crystal; space group; theory; elastic shear modulus [GPa]; elastic modulus (E) [GPa]; measured
Dy4Ni3Ir; #25; r2SCAN; 25; 70; -
Ba2Ga3Sn; #25; r2SCAN; 34; 79; -
LiY2Sn6; #65; r2SCAN; 38; 94; -
K2Ca2Si2O7; #162; r2SCAN; 53; 136; -
Mn7Fe; #229; r2SCAN; 59; 147; -
AgMgGaTe3; #20; r2SCAN; 16; 42; -
CrSb3(PO4)6; R3; r²SCAN+U; 51; 125; -
rhombohedral Y2Ni7; -; r2SCAN; 64; 169; -
Y4Ga2O; #11; r2SCAN; 31; 79; -
CoP2O6; C2/c; r2SCAN; 41; 103; -
Sr2ZrNb4O9; P4/mmm; r2SCAN; 107; 272; -
Mg2In2S5; #164; r2SCAN; 17; 43; -
RbCuO; #139; r²SCAN+rVV10; 13; 34; -
Ba7In3O2; Cmmm; r²SCAN+rVV10; 19; 48; -
Mn2AlCr3S8; R-3m; r2SCAN; 38; 101; -
epsilon-FeSi; P213; r2SCAN; 135; 329; shear modulus 116.5 GPa (ultrasonic interferometry with synchrotron X-rays), Young's modulus 310 GPa